half-Heusler LuPtBi | PBE | mean density of states in a window of roughly ±0.2 eV centred on E_F 0.063 states/eV per atom
Ti6VSiC4 in P-6m2 | rSCAN | total magnetic moment per atom 0.10 μB per atom
Cu1 K1 N2 Ti1 in P-4m2, under biaxial strain of +1% in the (001) plane | PBEsol | directionally averaged hole effective mass (harmonic mean) 1.404 m_0 | strain energy 2.033 meV/atom | direction-averaged in-plane stress σ_ip (positive for tension) 2.599 GPa
Ga1 In2 S9 Sb3, two-dimensional crystal | LDA | CBM effective mass 0.18 m_0
O6 Sr2 Ti1 Zr1 in Fm-3m, under uniaxial strain of +3% in the [111] direction | PET-OMat-S (machine-learned potential) | strain energy 7.410 meV/atom | uniaxial stress (tension positive) 5.807 GPa
CO2 in P6222 | r2SCAN | CBM effective mass 1.22 m_0
Mo1 Ru1 in P-6m2, under biaxial strain of -2.4% in the (0001) plane | PBEsol | unit-cell edge length a 2.674 angstrom | length of lattice vector c 4.466 angstrom | calculated density 11.83 g/cc | mean nearest-neighbour distance 2.674 angstrom | shortest Mo nearest-neighbour distance 2.674 angstrom | longest center-to-vertex distance in the Mo coordination polyhedron 2.715 angstrom
Ga3AlN3As in P3m1 | PBEsol | E_form -0.49 eV atom⁻¹
Ag2PtNi in P3m1 | SevenNet-0 (machine-learned potential) | VRH shear modulus G 35.20 GPa | Young's modulus (Voigt–Reuss–Hill average) 97.65 GPa | elastic stiffness constant C11 237.1 GPa | elastic stiffness constant C12 159.1 GPa | elastic stiffness constant C13 90.29 GPa | elastic stiffness constant C33 181.3 GPa
C4 Hf2 Mo1 Nb1 in R3m | PET-OMat-S (machine-learned potential) | V/N 11.7 Å³/atom
Fe2SnSi in P-6m2, at 3 GPa | PBE | total magnetic moment per atom 0.58 μB per atom
AgInBi2 in P-6m2 | MACE-MPA-0 (machine-learned potential) | elastic stiffness constant C44 16.56 GPa | Voigt-Reuss-Hill Poisson ratio ν_VRH 0.403 | longitudinal sound velocity v_l (polycrystalline) 2.492 km s⁻¹ | isotropic aggregate V_S 1.004 km s⁻¹ | elastic-constant Debye temperature T_D 109.5 K
Cd4S3Te in P3m1, -1.2% biaxial strain in the (0001) plane | PBEsol (remark: without LO-TO splitting) | highest optical phonon frequency at Γ 295 cm-1
GdAuAl3 in I4mm | PBEsol | E_form -0.62 eV atom⁻¹
Cd2 Mg2 S1 Se1 Te2 in Pmm2 | r2SCAN | E_form -0.96 eV atom⁻¹
Al1 N1 in Fm-3m | PBE+D3 | V/N 8.3 Å³/atom [experimental value: Al1 N1 (P63mc): volume 10.43 Å³/atom (diffraction)]